Calculated properties

CdSe4V2 (space group Fd-3m, #227) was studied in MACE-MPA-0 (machine-learned potential), where its shear modulus (Hill average) equals 19.40 GPa, its Young's modulus (Hill average) equals 53.10 GPa, its elastic constant C11 equals 87.34 GPa, its elastic constant C12 equals 57.25 GPa, its elastic constant C44 equals 23.00 GPa and its Poisson's ratio (Hill average) equals 0.368.
Mg3PbS2Se2 (space group Cmmm, #65) was studied in DFT-PBEsol (remark: without LO-TO splitting), where its top optical phonon equals 289 cm-1.
Within DFT-r2SCAN, As2BaIrMn (space group I-4m2, #119) is found to have a net moment of 0.62 μB/atom.
Within DFT-PBEsol, CdLi3 (space group Fm-3m, #225) (-1.5% uniaxial strain along [111]) is found to have a lattice constant a of 6.547 Å, a density of 3.154 g/cm³, a mean distance to the nearest neighbour of 2.798 Å, a shortest distance from Li to its first shell of neighbours of 2.796 Å, a longest distance from Li to its first shell of neighbours of 2.848 Å and a mean transverse strain of 0.328 %.
Within DFT-PBE, C2TaW (space group R-3m, #166) (+1.2% uniaxial strain along [0001]) is found to have a volume of 10.9 Å³/atom.
Within PW91, ZrHfSi2 (space group Pmmm) is found to have a density of states within about 0.2 eV of the Fermi level of 0.448 states/eV per atom and a mean Fermi velocity of 4.066 10⁵ m/s.
Within SevenNet-l3i5 (machine-learned potential), Cu2GaS4Tl (space group I-4, #82) is found to have a shear modulus (Hill average) of 21.40 GPa, a Young's modulus (Hill average) of 58.03 GPa, an elastic constant C11 of 84.01 GPa, an elastic constant C12 of 56.50 GPa, an elastic constant C13 of 58.87 GPa and an elastic constant C33 of 87.59 GPa.
AuGe2SbTe5 (space group P3m1, #156) was studied in rev-vdW-DF2, where its lattice constant a equals 4.232 Å, its lattice constant c equals 16.03 Å, its density equals 7.362 g/cm³ and its mean distance to the nearest neighbour equals 2.940 Å.
InGaAlP3 (space group Imm2) was studied in DFT (LDA), where its energy of formation equals -0.41 eV/atom.
HgMg5SSe3Te2 (space group Cm, #8) (-2.4% biaxial strain in the (100) plane) was studied in PET-MAD-S 1.6 (machine-learned potential), where its energy relative to the unstrained cell equals 6.221 meV/atom and its mean in-plane stress, positive in tension equals -1.475 GPa.
Ge3N8Si3 (space group C2, #5) (+2.4% uniaxial strain along [001]) was studied in DFT (LDA), where its mean electron mass equals 0.40 m_e.
Within DFT-PBE, Au7Cu3 (space group C2, #5) is found to have a lattice constant a of 9.893 Å, a lattice constant b of 4.995 Å, a lattice constant c of 7.240 Å, a density of 15.64 g/cm³, a mean distance to the nearest neighbour of 2.732 Å and a β of the conventional cell of 111.3 °.
Within PET-OMAD-S (machine-learned potential), N6Nb5 (space group P63/mcm, #193) (+2.4% uniaxial strain along [11-20]) is found to have an energy relative to the unstrained cell of 6.808 meV/atom and a uniaxial stress, positive in tension of 8.370 GPa.
Within GFN1-xTB (tight binding), Ti4NbN5 (space group R-3m) (-1.6% uniaxial strain along [0001]) is found to have an energy relative to the unstrained cell of 1.883 meV/atom and a uniaxial stress, positive in tension of -4.455 GPa.
Within rigid-ion Morse (force field), AlCuO6Ti2 (space group R3, #146) (-2% uniaxial strain along [1-100]) (remark: without LO-TO splitting) is found to have a top optical phonon of 857 cm-1.
Within DFT (LDA), AsSb3Se3 (space group R3m, #160) (+2.4% uniaxial strain along [1-100]) is found to have a volume of 28.2 Å³/atom.
C8Si7Ti (space group P3m1, #156) (-4.5% biaxial strain in the (0001) plane, other dimensions held) was studied in DFT (LDA), where its hole mass (harmonic mean over directions) equals 0.879 m_e, its energy relative to the unstrained cell equals 87.48 meV/atom and its mean in-plane stress, positive in tension equals -32.32 GPa.
NiO (space group R-3m, #166) (+3% uniaxial strain along [11-20]) was studied in rigid-ion Morse (force field), where its energy relative to the unstrained cell equals 6.959 meV/atom and its uniaxial stress, positive in tension equals 7.944 GPa.
Mo2SSe2Te (space group P3m1, #156) (-1.6% biaxial strain in the (0001) plane) was studied in MACE-MPA-0+D3(BJ) (machine-learned potential) (remark: without LO-TO splitting), where its top optical phonon equals 424 cm-1.
BrClCs2I4Sn (space group I4mm, #107) was studied in DFT-r2SCAN, where its volume equals 42.7 Å³/atom.
Fe2MnPd4Pt5 (space group Pmm2, #25) (+1% uniaxial strain along [010]) was studied in CHGNet 0.3.0 (machine-learned potential), where its volume equals 14.9 Å³/atom.
Within GW (G0W0@PBE), 2H delafossite CuGaO2 is found to have a calculated smallest direct gap of 2.676 eV. When CuGaO2 (Pna21) is measured, the optical gap is 1.47 eV (at an unstated temperature, by diffuse reflectance, on a powder).
Within PET-OMAD-S+D3(BJ) (machine-learned potential), Mg3S4Zn (space group Pm-3m, #221) (-0.75% biaxial strain in the (001) plane) is found to have a lowest optical phonon at the zone centre (negative if imaginary) of 68.41 cm⁻¹.
Co9Cu5 (space group P3m1, #156) was studied in PET-OMat-S (machine-learned potential), where its elastic constant C44 equals 55.45 GPa.